Computed values

r²SCAN run on CoNi5As in No. 123 finished: main component V_zz of the EFG tensor at Co = -4.03 ×10²¹ V/m², quadrupole asymmetry parameter for cobalt = 0.00, magnitude of the Co quadrupole coupling constant = 41.0 MHz, highest nuclear quadrupole resonance frequency of cobalt = 8.78 MHz, main component V_zz of the EFG tensor at As = 1.72 ×10²¹ V/m², quadrupole asymmetry parameter for arsenic = 0.00
r²SCAN run on ScHf2In3 in No. 123 finished: absolute local spin moment on Sc including SOC = 0.44 μ_B
r²SCAN run on BaNi2Sn2 in No. 12 finished: density of states at the Fermi level = 0.45 per eV per atom
r2SCAN+rVV10 run on K3Y2SbTe6 in No. 12 finished: main component V_zz of the EFG tensor at Y = 0.80 ×10²¹ V/m², quadrupole asymmetry parameter for yttrium = 0.02, main component V_zz of the EFG tensor at Sb = -3.10 ×10²¹ V/m², quadrupole asymmetry parameter for antimony = 0.01, magnitude of the Sb quadrupole coupling constant = 40.7 MHz, highest nuclear quadrupole resonance frequency of antimony = 12.2 MHz
r²SCAN run on Pt6Sn2B in C2/m finished: interband imaginary permittivity ε″ at 0.5 eV = 75, interband imaginary permittivity ε″ at 0.75 eV = 42, interband imaginary permittivity ε″ at 1 eV = 29, interband imaginary permittivity ε″ at 1.25 eV = 27, interband imaginary permittivity ε″ at 1.5 eV = 24, interband imaginary permittivity ε″ at 2 eV = 23
r²SCAN run on ZrPd9Al2 in No. 123 finished: reflectivity at 450 nm = 63 %, reflectivity at 550 nm = 63 %, reflectivity at 633 nm = 59 %, reflectivity at 650 nm = 58 %
r²SCAN run on Sc3ZrAu4 in No. 166 finished: spectral extent of optical hyperbolicity = 0.00 eV, interband ε_2 averaged over 800–2500 nm = 26
r2SCAN+U run on Ca2TaMoO6 in No. 14 finished: main component V_zz of the EFG tensor at Ca = -2.35 ×10²¹ V/m², quadrupole asymmetry parameter for calcium = 0.31, magnitude of the Ca quadrupole coupling constant = 2.32 MHz, highest nuclear quadrupole resonance frequency of calcium = 0.492 MHz, main component V_zz of the EFG tensor at Mo = -1.19 ×10²¹ V/m², quadrupole asymmetry parameter for molybdenum = 0.70
r²SCAN run on LaMgAgAl in F-43m finished: bulk modulus B_0 = 58 GPa
r2SCAN+rVV10 run on CsErZnSe3 in No. 63 (remark: 4f levels left out) finished: calculated E_g (direct) = 2.63 eV; vs measured: optical gap = 2.56 eV (for the face normal to the 10.9 Å axis, at an unstated temperature, by optical absorption, on a single crystal)
r2SCAN shifted to the HSE06 gap run on CsP2AtO8 in No. 12 finished: n (λ = 589 nm, E at 30° to a) = 1.80, refractive index for 589 nm light polarised parallel to the b-axis = 1.85, n (λ = 589 nm, E at 24° to c) = 1.89
r2SCAN+rVV10 shifted to the HSE06 gap run on Ba2CdBr6 in No. 14 finished: direct-transition absorption onset at α = 1 × 10⁴ cm⁻¹ = 4.79 eV, calculated onset energy in excess of the band gap E_g = 0.13 eV, direct-transition absorption onset at α = 10 × 10⁴ cm⁻¹ = 5.25 eV, direct optical absorption coefficient α at λ = 589 nm = 0.00 per μm, η_max of an ideal 0.5 μm thick solar cell (direct transitions only) = 0.0 %
HSE run on B2O3 in No. 12 finished: calculated E_g (direct) = 7.43 eV, calculated E_g (with SOC) = 6.55 eV; vs measured: B2O3 (α, hexagonal, P3121): band gap = 9.0 eV
r²SCAN run on Ta6Mo5Si in No. 71 finished: worst-axis ρ_0λ = 17.6 ×10⁻¹⁶ Ω m²
r2SCAN+rVV10 run on ordered AgTe1.5S0.5 in No. 9 finished: bulk modulus B_0 = 22 GPa
r2SCAN+rVV10 run on Ba2Cd2O2TeSe in P3m1 finished: electron effective mass for density of states calculations = 0.27 m₀, electron effective density of states (Nc) at 300 K = 3.4e+18 cm⁻³, energy offset of the second conduction band from the first = 1.21 eV, hole effective mass m_p* = 0.76 m₀, hole DOS effective mass = 2.2 m₀, N_v at 300 K = 7.9e+19 cm⁻³
r²SCAN run on AgAu6Sn in No. 187 finished: Ag-4d N(E_F) per eV per Ag atom = 0.042, Au-5d N(E_F) per eV per Au atom = 0.073, Sn-5s N(E_F) per eV per Sn atom = 0.11, Sn-5p N(E_F) per eV per Sn atom = 0.33
r²SCAN run on Sr3LaAl8 in No. 156 finished: ΔH_f = -0.3 eV/atom
r2SCAN+rVV10 run on K3PoS2 in No. 189 finished: smallest sulfur–sulfur separation d_min = 2.15 Å, smallest polonium–polonium separation d_min = 3.08 Å, d_NN(K–S) = 3.09 Å
r²SCAN run on ZnCrN2 in No. 33 finished: per-atom electron population of the occupied Zn(3d) states = 9.9, mean energy of the filled zinc 3d states measured from the Fermi level = -7.00 eV, per-atom electron population of the occupied Cr(3d) states = 4.3, mean energy of the filled chromium 3d states measured from the Fermi level = -3.52 eV, per-atom electron population of the occupied N(2p) states = 4.4, mean energy of the filled nitrogen 2p states measured from the Fermi level = -4.39 eV
r²SCAN run on Ca2Au7Sn in P-4m2 finished: bare conduction-electron plasma energy E_p = 4.44 eV, lowest of the three principal unscreened plasma energies = 4.22 eV, lowest plasmon energy = 9.90 eV, plasmonic figure of merit −ε′/ε″ at 633 nm = 0.79, solar absorptance at zero transmittance = 33 %, visible light transmittance of a 10 nm film = 40 %
r²SCAN run on AcAl2 in No. 191 finished: density of states at the Fermi level = 0.53 per eV per atom
r2SCAN shifted to the HSE06 gap run on BaYb2Mo4O16 in No. 15 finished: refractive index for 589 nm light polarised parallel to the b-axis = 1.98, n (λ = 589 nm, E at 40° to c) = 1.98, n (λ = 589 nm, E at 42° to a) = 1.99
r²SCAN run on Ca3Ni2Pd6Pt in No. 166 finished: maximum integrated spin magnetization within an atomic sphere = 0.75 μ_B
r²SCAN run on Sr2NiCu6Zn in No. 12 finished: interband imaginary permittivity ε″ at 3 eV = 7.3, interband imaginary permittivity ε″ at 5 eV = 3.9
r2SCAN+rVV10 run on C6H15NO8 in P21 finished: elastic stiffness C44 = 11.8 GPa, elastic stiffness C55 = 6.4 GPa, elastic stiffness C66 = 8.8 GPa, elastic stiffness C15 = -1.8 GPa, elastic stiffness C25 = -2.3 GPa, elastic stiffness C35 = 1.7 GPa
r2SCAN+rVV10 run on Sc4CBr4Cl in C2/m finished: main component V_zz of the EFG tensor at C = -0.77 ×10²¹ V/m², quadrupole asymmetry parameter for carbon = 0.17, main component V_zz of the EFG tensor at Cl = -9.21 ×10²¹ V/m², quadrupole asymmetry parameter for chlorine = 0.42, magnitude of the Cl quadrupole coupling constant = 18.2 MHz, highest nuclear quadrupole resonance frequency of chlorine = 9.37 MHz
r²SCAN run on Sc6OsZn5 in No. 65 finished: real part of the dielectric function at 633 nm = 6.8, imaginary part of the dielectric function at 633 nm = 17
r2SCAN+U run on CoCO3 in Cmcm finished: main component V_zz of the EFG tensor at Co = 9.59 ×10²¹ V/m², quadrupole asymmetry parameter for cobalt = 0.10, magnitude of the Co quadrupole coupling constant = 97.4 MHz, highest nuclear quadrupole resonance frequency of cobalt = 20.8 MHz, main component V_zz of the EFG tensor at C = 2.97 ×10²¹ V/m², quadrupole asymmetry parameter for carbon = 0.08
r2SCAN+rVV10 run on K6HBr5 in No. 12 finished: mean Bader atomic volume of potassium = 22.6 Å^3, mean Bader atomic volume of hydrogen = 28.2 Å^3, mean Bader atomic volume of bromine = 47.1 Å^3
r²SCAN run on Hf3PtCu2 in No. 164 finished: main component V_zz of the EFG tensor at Cu = 1.07 ×10²¹ V/m², quadrupole asymmetry parameter for copper = 0.00, magnitude of the Cu quadrupole coupling constant = 5.67 MHz, highest nuclear quadrupole resonance frequency of copper = 2.83 MHz
r2SCAN+rVV10 run on TiSnS3 in P21/m finished: lightness (L*) = 64, colour parameter a* = 10, CIELAB yellow-blue coordinate b* = -1, CIELAB chroma C* = 10